Simulation summary

When the (10-11) surface of alpha-Al2O3 [R-3c] (7.9 Å film) is calculated with HSE06@PBE, the conduction band minimum below the vacuum level is 3.2 eV. In experiments on Al2O3 (phase not stated), the electron affinity is 1 eV.

When a fcc calcium(110) slab (d_slab = 9.8 Å) is calculated with PBEsol (remark: doubtful: it includes the strain energy of another functional's geometry), the γ_surf is 0.6 J/m^2.

When a free-standing 2D crystal of orthorhombic germanium selenide (4 monolayers) is calculated with rev-vdW-DF2, the ionisation energy is 4.7 eV. Experiment gives GeSe (orthorhombic (GeS-type, Pnma)) an ionisation energy of 5.47 eV (photoemission).

We ran PBE on the (100) surface of GeSc2S4 [I-4m2] (5.2 Å film) and found that its conduction band minimum below the vacuum level is 4.0 eV.

We ran PBE on an α-lithium aluminate(11-20) slab [R-3m] (d_slab = 7.1 Å) and found that its mean nearest-neighbour distance is 1.880 angstrom, its vertical distance between the film's topmost and bottommost nuclei is 5.667 angstrom and its shortest interatomic distance is 1.775 angstrom.

When a titanium monosilicide(010) slab [Cmmm] (d_slab = 10.3 Å) is calculated with PBEsol, the electron work function is 3.7 eV.

We ran WC on a neutral Si interstitial in SiO2 [I-4] (36-atom cell) and found that its calculated largest gap near E_F is 2.616 eV and its calculated energy separation between the highest filled and lowest empty states is 1.617 eV. In experiments on undoped SiO2 (phase not stated), the band gap is 9.0 eV (300 K).

We ran optB88-vdW on a sheet of CaSiTe3 [R3m] (2 layers) (remark: doubtful) and found that its electron work function is 4.9 eV.